DFT results

PBE+D3(BJ) gives sulfur incorporated on the selenium sublattice (SSe) (site 1 of 4) in ordered W0.75Mo0.25Se2 [Pmm2, orthorhombic] (1 out of 16) a lattice parameter along the a axis of 3.272 Å, a lattice constant b of 12.75 Å, a unit cell dimension c of 5.667 Å, a mean dopant-site bond length (CN = 3) of 2.411 Å and a relative change in mean atomic volume of -0.716 %. r2SCAN meta-GGA predicts that CoAgCu2 [P3m1, trigonal] has a lattice parameter along the a axis of 2.633 Å and a unit cell dimension c of 8.656 Å. r2SCAN meta-GGA gives arsenic incorporated on the tin sublattice (AsSn) (site 1 of 2) in Pd3Ag2CuSn2 [Pmm2, orthorhombic] (12.5% As-doped) a lattice parameter along the a axis of 4.657 Å, a lattice constant b of 5.766 Å, a unit cell dimension c of 4.889 Å, a mean dopant-site bond length (CN = 12) of 2.836 Å and a relative change in mean atomic volume of -0.579 %. GGA-PBE gives gallium incorporated on the silicon sublattice (GaSi) in WSiC2 [P63mc, hexagonal] (1 out of 8) a lattice parameter along the a axis of 3.134 Å, a unit cell dimension c of 11.24 Å, a mean dopant-site bond length (CN = 4) of 2.074 Å and a relative change in mean atomic volume of 1.516 %. r2SCAN+D3(BJ) predicts that HfZrNbS6 [P3m1, trigonal] has a lattice parameter along the a axis of 3.557 Å and a unit cell dimension c of 17.54 Å. r2SCAN meta-GGA predicts that iron incorporated on the manganese sublattice (FeMn) in MnAl2O4 spinel [Fd-3m, cubic] (1 out of 8) has a lattice parameter along the a axis of 8.182 Å, a mean dopant-site bond length (CN = 4) of 1.980 Å and a relative change in mean atomic volume of -0.252 %. GGA-PBE predicts that ordered Sc0.8Al0.2N [R-3m, rhombohedral] has a lattice parameter along the a axis of 3.144 Å, a unit cell dimension c of 38.21 Å, a density of 4.216 g/cm³, an average nearest-neighbor distance ⟨d_NN⟩ of 2.208 Å and an average distance between Al and its 6 nearest neighbours of 2.140 Å. PBE+D3(BJ) gives bromine incorporated on the sulfur sublattice (Br_S) (site 4 of 4) in MoVS4 [P-3m1, trigonal] (12.5% Br-doped) a lattice parameter along the a axis of 3.151 Å, a unit cell dimension c of 24.10 Å, a mean dopant-site bond length (CN = 3) of 2.661 Å and a relative change in mean atomic volume of 2.330 %. GGA-PBEsol predicts that L21 TiFe2Sn has a lattice parameter along the a axis of 5.959 Å, a density of 8.737 g/cm³, an average nearest-neighbor distance ⟨d_NN⟩ of 2.580 Å and a shortest nearest-neighbor distance of 2.580 Å. Experimentally, it has a = 6.068 Å (diffraction). GGA-PBE predicts that selenium incorporated on the phosphorus sublattice (SeP) in GaAlNP [Pmm2, orthorhombic] (1 out of 8) has a lattice parameter along the a axis of 3.503 Å, a lattice constant b of 3.593 Å, a unit cell dimension c of 4.976 Å, a mean dopant-site bond length (CN = 4) of 2.449 Å and a relative change in mean atomic volume of 0.952 %. GGA-PBEsol predicts that P substituting for N (site 3 of 4) in Ta3Mo3N4 [P4mm] (6.25% P) has a lattice parameter along the a axis of 3.039 Å, a unit cell dimension c of 12.60 Å, a mean dopant-site bond length (CN = 6) of 2.326 Å and a relative change in mean atomic volume of 2.274 %. DFT-LDA predicts that tin incorporated on the silicon sublattice (SnSi) (next to 3 Ge, 2 Si and 5 W) in ordered WGe0.5Si1.5 [Fdd2, orthorhombic] (1 out of 12) has a lattice parameter along the a axis of 6.488 Å, a lattice constant b of 6.491 Å, a unit cell dimension c of 15.92 Å, a mean dopant-site bond length (CN = 10) of 2.719 Å and a relative change in mean atomic volume of 2.692 %. PBE+D3(BJ) predicts that TaWSe4 [Pmmn, orthorhombic] has a lattice parameter along the a axis of 3.349 Å, a lattice constant b of 12.68 Å, a unit cell dimension c of 5.808 Å, a density of 9.165 g/cm³, an average nearest-neighbor distance ⟨d_NN⟩ of 2.552 Å and a mean interlayer spacing ⟨d⟩ of 6.341 Å. In the lab, W0.50Ta0.50Se2 (alloy, CdCl2 type, R-3m) shows a density of 8.999 g/cm³ (powder, X-ray density). r2SCAN meta-GGA predicts that Al3N2P [P3m1] has a lattice parameter along the a axis of 3.333 Å and a unit cell dimension c of 16.50 Å. GGA-PBE gives In2GaAlP4 [Pmm2, orthorhombic] a lattice parameter along the a axis of 4.042 Å, a lattice constant b of 8.084 Å and a unit cell dimension c of 5.749 Å. r2SCAN meta-GGA predicts that phosphorus incorporated on the carbon sublattice (PC) (next to 1 Hf and 3 Si) in HfSiC2 [P3m1, trigonal] (5.56% P-doped) has a lattice parameter along the a axis of 3.387 Å, a unit cell dimension c of 5.426 Å, a mean dopant-site bond length (CN = 4) of 2.416 Å and a relative change in mean atomic volume of 2.931 %. PBE+D3(BJ) predicts that Hf2ZrS4Se2 [C2/m] has a lattice parameter along the a axis of 13.42 Å, a lattice constant b of 3.654 Å, a unit cell dimension c of 8.577 Å, a density of 5.989 g/cm³, an average nearest-neighbor distance ⟨d_NN⟩ of 2.567 Å and a β (conventional cell) of 104.5 degrees. rev-vdW-DF2 gives W3MoSe4Te4 [P3m1, trigonal] a lattice parameter along the a axis of 3.417 Å and a unit cell dimension c of 27.19 Å. PBE+D3(BJ) predicts that arsenic incorporated on the selenium sublattice (AsSe) (site 1 of 3) in W3MoSe3Te5 [Pm, monoclinic] (1 out of 6) has a lattice parameter along the a axis of 6.220 Å, a lattice constant b of 3.402 Å, a unit cell dimension c of 12.97 Å, a mean dopant-site bond length (CN = 3) of 2.600 Å and a relative change in mean atomic volume of -1.163 %. GGA-PBEsol predicts that tellurium incorporated on the iodine sublattice (TeI) (4-fold site) in Na4BaS2I2 [P4/mmm, tetragonal] (12.5% Te-doped) has a lattice parameter along the a axis of 5.114 Å, a unit cell dimension c of 11.52 Å, a mean dopant-site bond length (CN = 4) of 3.538 Å and a relative change in mean atomic volume of -0.495 %. GGA-PBEsol gives SnO2 [P3121] a lattice parameter along the a axis of 5.255 Å, a unit cell dimension c of 6.265 Å, a density of 5.011 g/cm³, an average nearest-neighbor distance ⟨d_NN⟩ of 1.954 Å and a shortest nearest-neighbor distance of 1.954 Å. In experiments on SnO2 (cassiterite, P42/mnm), the density is 6.99 g/cm³ (gem-quality mineral). GGA-PBE predicts that Cd2ZnTe3 [P3m1] has a lattice parameter along the a axis of 4.577 Å, a unit cell dimension c of 11.26 Å, a density of 5.470 g/cm³, an average nearest-neighbor distance ⟨d_NN⟩ of 2.772 Å and a shortest nearest-neighbor distance of 2.677 Å. r2SCAN meta-GGA predicts that Sr2MgWO6 [I4/m, tetragonal] has a lattice parameter along the a axis of 5.578 Å, a unit cell dimension c of 7.977 Å, a density of 6.415 g/cm³, an average nearest-neighbor distance ⟨d_NN⟩ of 2.078 Å and a shortest nearest-neighbor distance of 1.924 Å. In the lab, it shows a = 5.585, c = 7.946 Å (powder X-ray diffraction). rev-vdW-DF2 gives phosphorus incorporated on the sulfur sublattice (PS) in PdSeS [Pca21, orthorhombic] (12.5% P-doped) a lattice parameter along the a axis of 5.766 Å, a lattice constant b of 6.916 Å, a unit cell dimension c of 5.824 Å, a mean dopant-site bond length (CN = 3) of 2.350 Å and a relative change in mean atomic volume of -4.220 %. r2SCAN meta-GGA gives silicon incorporated on the indium sublattice (SiIn) in chalcopyrite CuInSe2 (25% Si-doped) a lattice parameter along the a axis of 5.772 Å, a unit cell dimension c of 11.55 Å, a mean dopant-site bond length (CN = 4) of 2.480 Å and a relative change in mean atomic volume of -2.130 %. GGA-PBE gives Ag2GaSn [P-6m2, hexagonal] a lattice parameter along the a axis of 3.226 Å, a unit cell dimension c of 9.076 Å, a density of 8.202 g/cm³, an average nearest-neighbor distance ⟨d_NN⟩ of 2.852 Å and a shortest nearest-neighbor distance of 2.765 Å. GGA-PBE gives CuBiSCl2 [Cmcm, orthorhombic] a lattice parameter along the a axis of 4.078 Å, a lattice constant b of 13.10 Å, a unit cell dimension c of 8.451 Å, a density of 5.525 g/cm³, an average nearest-neighbor distance ⟨d_NN⟩ of 2.555 Å and a shortest nearest-neighbor distance of 2.276 Å. Experiment gives CuBiSCl2 (Cmcm) a = 3.969, b = 12.786, c = 8.597 Å (X-ray diffraction on powder and single crystals, on the paper's own axes). GGA-PBEsol predicts that ordered AlP0.25As0.75 [Amm2, orthorhombic] has a lattice parameter along the a axis of 3.982 Å, a lattice constant b of 7.971 Å and a unit cell dimension c of 11.26 Å. GGA-PBEsol gives chlorine incorporated on the oxygen sublattice (ClO) in TiSiN2O [Cc, monoclinic] (25% Cl-doped) a lattice parameter along the a axis of 9.877 Å, a lattice constant b of 5.845 Å, a unit cell dimension c of 5.053 Å, a mean dopant-site bond length (CN = 2) of 2.302 Å and a relative change in mean atomic volume of 3.419 %. r2SCAN meta-GGA gives boron incorporated on the nitrogen sublattice (BN) (site 2 of 3) in HfZrTiN3 [C2, monoclinic] (1 out of 15) a lattice parameter along the a axis of 5.502 Å, a lattice constant b of 9.508 Å, a unit cell dimension c of 3.171 Å, a mean dopant-site bond length (CN = 6) of 2.236 Å and a relative change in mean atomic volume of 1.255 %. GGA-PBEsol gives GdY [P-6m2] a lattice parameter along the a axis of 3.565 Å, a unit cell dimension c of 5.650 Å, a density of 6.574 g/cm³, an average nearest-neighbor distance ⟨d_NN⟩ of 3.495 Å and an average distance between Gd and its 12 nearest neighbours of 3.530 Å. GGA-PBEsol gives Mn2CoO3 [Immm] a lattice parameter along the a axis of 3.035 Å, a lattice constant b of 4.299 Å, a unit cell dimension c of 8.939 Å, a density of 6.175 g/cm³, an average nearest-neighbor distance ⟨d_NN⟩ of 2.121 Å and a shortest nearest-neighbor distance of 2.110 Å.